DFT results

OsP4 (C2221) by DFT-HSE06 -> volume 15.4 Å³/atom
Zn3Se2Te (P3m1, no. 156) by DFT-r2SCAN -> volume 24.6 Å³/atom
FeCo2Ni9 (P4/mmm, no. 123), at a pressure of 8 GPa by DFT (LDA) -> volume 9.8 Å³/atom
MgHg2Hf3Ti3Ag3 (Cmm2), +0.5% uniaxial strain along [010] by PET-OMat-S (machine-learned potential) -> volume 19.5 Å³/atom
Sr3PbO4 (Pm-3m) by AM05+U -> volume 17.1 Å³/atom
Ta2Re2S6TeSe (Cm) by DFT-PBEsol (remark: doubtful: it relaxed to a cell whose proportions differ from the given one's by over 8%) -> volume 20.0 Å³/atom
TaMo (C2/m) by DFT-PBEsol -> volume 16.4 Å³/atom
ordered K0.5Na0.5AlGe (P4mm, no. 99), at a pressure of 6 GPa by optB86b-vdW -> volume 20.7 Å³/atom
ilmenite-type zinc metagermanate, -2.25% (11-20) biaxial strain by PET-MAD-S 1.6 (machine-learned potential) -> volume 9.6 Å³/atom
BaAl4 (I4/mmm), +0.75% biaxial strain in the (001) plane by PET-OMAD-S (machine-learned potential) -> volume 23.2 Å³/atom
tungsten ditelluride (Cmce, no. 64) by DFT (LDA) -> volume 24.0 Å³/atom
CuGaTeS (Cc, no. 9) by DFT-PBEsol -> volume 22.2 Å³/atom
ScTa2Al4 (I4/mmm, no. 139) by PET-MAD-S 1.6 (machine-learned potential) -> volume 17.5 Å³/atom
alpha-PbO2 (Pbcn), at 6 GPa by DFT-r2SCAN -> volume 13.1 Å³/atom [lab value: PbO2 (Pbcn) at ambient pressure: volume = 13.49 Å³/atom (diffraction)]
CrAuPd6 (P4/mmm, no. 123) by MACE-MPA-0 (machine-learned potential) (remark: not the ground state) -> volume 15.6 Å³/atom
PdRu6 (R-3m, no. 166) by r2SCAN+rVV10 -> volume 13.6 Å³/atom
Co3Ge (Fm-3m, no. 225) by DFT (LDA) -> volume 10.6 Å³/atom
W4Mn3 (R-3m) by SevenNet-0 (machine-learned potential) -> volume 14.6 Å³/atom
Zr3Pt2Si4 (C2/m) by DFT-PBEsol -> volume 16.5 Å³/atom
AuPd4NiSn2 (Amm2, no. 38) by MACE-MPA-0 (machine-learned potential) -> volume 16.5 Å³/atom
LiNi2As2 (I4/mmm) by AM05 -> volume 15.0 Å³/atom
double perovskite LiLa2RuO6 by MACE-MPA-0 (machine-learned potential) -> volume 12.6 Å³/atom [lab value: volume = 12.20 Å³/atom (diffraction)]
HfRh5 (Cmmm, no. 65), at a pressure of 6 GPa by DFT-r2SCAN -> volume 14.3 Å³/atom
La2MoO6 (I-42m, no. 121) by rMS-RPBEl -> volume 16.9 Å³/atom [lab value: volume = 14.85 Å³/atom (diffraction)]
Co3Cu3Sn2 (Pmmm, no. 47) by MACE-MPA-0 (machine-learned potential) -> volume 13.5 Å³/atom
TiVO4 (I-4m2, no. 119), +0.75% (001) biaxial strain by DFT-PBEsol -> volume 11.0 Å³/atom
4Hb-tantalum disulfide, -1.5% [1-100] uniaxial strain by r2SCAN+D3(BJ) -> volume 19.0 Å³/atom [lab value: unstrained TaS2 (Fmm2): volume = 35.06 Å³/atom (diffraction)]
NbPt2Se3Te3 (Cm), at 4 GPa by r2SCAN+rVV10 -> volume 22.6 Å³/atom
Mg3Hg3Se4Te2 (P3m1, no. 156), at a pressure of 1 GPa by DFT-HSE06 -> volume 29.4 Å³/atom
TaNb2MoW12 (Fmmm, no. 69) by DFT-r2SCAN -> volume 16.2 Å³/atom
A15 Zr3Au, -1.5% (111) biaxial strain by EAM (force field) -> volume 23.0 Å³/atom [lab value: unstrained Zr3Au (Pm-3n): volume = 20.64 Å³/atom (diffraction)]
oxygen (I4/mmm, no. 139) by DFT (LDA) -> volume 9.7 Å³/atom